First-principles data

Within DFT (PBEsol), Al8PAs3Sb4 [C2] (remark: doubtful) is found to have a conduction-band effective mass of 0.32 mₑ. trigonal Mg2PbCl6 [P-31m, no. 162] (+3% biaxial strain in the (0001) plane, other dimensions held) was studied in HSE06+BSE, where its E_b (lowest direct exciton) equals 0.838 eV, its E_X (lowest bright state) equals 4.338 eV and its n_BSE(589 nm) equals 2.067. scheelite scandium orthovanadate (+1% biaxial strain in the (001) plane) was studied in DD-r2SCANH, where its theoretical band-gap energy equals 4.32 eV. When unstrained ScVO4 (I41/amd) is measured, the optical gap is 3.49 eV (77 K, lowest band of the luminescence excitation spectrum). Within GAM, triclinic Li2HSbS4 [P1, no. 1] (remark: doubtful) is found to have a conduction-band effective mass of 1.03 mₑ. ilmenite-type ZnSnO3 [R-3] was studied in DD-RSH-CAM, where its theoretical smallest valence-to-conduction band gap at the same k-point equals 4.483 eV. Experiment gives it an optical gap of 3.7 eV (at an unstated temperature, by optical absorption). 4H-Ge [P63/mmc] (+4.5% shear strain between [11-20] and [1-100]) was studied in Tersoff (force field), where its strain energy equals 8.303 meV per atom and its stress in shear equals 2.589 GPa. Within PET-OMat-S (machine-learned potential), rhombohedral CdAl4P4Te [R3m, no. 160] (remark: without LO-TO splitting) is found to have a highest-frequency Γ mode without LO–TO splitting of 436 cm⁻¹. Ba3CrN3 [Cmcm] was studied in MS-B86bl, where its DOS within ~0.4 eV of E_F equals 0.462 states/eV per atom.